Computed values

According to DFT (r2SCAN), niobium monophosphide in #109 has a cell volume per atom of 16.0 Å3/atom. In experiments on NiAs (P63/mmc), the volume is 14.07 Å³/atom (diffraction). According to DFT (r2SCAN), nickeline (nickel monoarsenide) in #194 has a cell volume per atom of 14.1 Å3/atom. At the DFT (r2SCAN) level, Ba2PtHfO6 in #194 shows a cell volume per atom of 14.3 Å3/atom. According to r2SCAN+rVV10, ZrRuF8 in #66 has a net magnetization of 0.00 μ_B/atom. At the DFT (r2SCAN) level, Rb2FeAl3 in #2 shows a mass density of 2.16 g/cm³, a formation energy ΔEcp relative to the most competing phases of 84 meV/atom, a cohesive energy per atom of 2.89 eV per atom and a N(EF) of 0.46 per eV per atom. According to r2SCAN+rVV10, FeGa2Te5 in R-3m has a formation energy of -0.14 eV per atom. According to DFT (r2SCAN), BOF in Pnma has a mass density of 2.29 g/cm³, a formation energy ΔEcp relative to the most competing phases of 10 meV/atom and a cohesive energy per atom of 6.05 eV per atom. At the r2SCAN+U+rVV10 level, LaFeSnO5 in P21/c shows a largest atom-resolved magnetic moment of 3.74 Bohr magnetons, a Js of 0.00 T and an energy advantage of parallel spin alignment over the best alternative arrangement of -11 meV per magnetic atom. At the DFT (r2SCAN) level, CuScSiS4 in I-4 shows a shear modulus of 14 GPa and a modulus of elasticity of 37 GPa. At the DFT (r2SCAN) level, WRe2Fe8Be4Si in #123 shows a bulk elastic modulus of 161 GPa. According to DFT (r2SCAN), Ca2CrH6 in #225 has a mass density of 2.47 g/cm³, a formation energy ΔEcp relative to the most competing phases of 8 meV/atom, a cohesive energy per atom of 2.88 eV per atom and a N(EF) of 0.24 per eV per atom. According to DFT (r2SCAN), V2CuSn in #11 has a formation energy of -0.06 eV per atom. According to DFT (r2SCAN), the (21-30) facet of dilithium oxide in #189 (remark: may be polar) has a surface formation energy of 0.72 J/m². Measurements on Sr3PbO (Pm-3m) find a volume of 27.32 Å³/atom (diffraction). At the DFT (r2SCAN) level, Sr3PbO in #194 shows a cell volume per atom of 28.4 Å3/atom. According to DFT (PBEsol), ZrCo4Ge2 in P42/mnm has a bulk elastic modulus of 204 GPa. According to DFT (r2SCAN), FeTa3O6F6 in #2 has a shear modulus of 46 GPa and a modulus of elasticity of 87 GPa.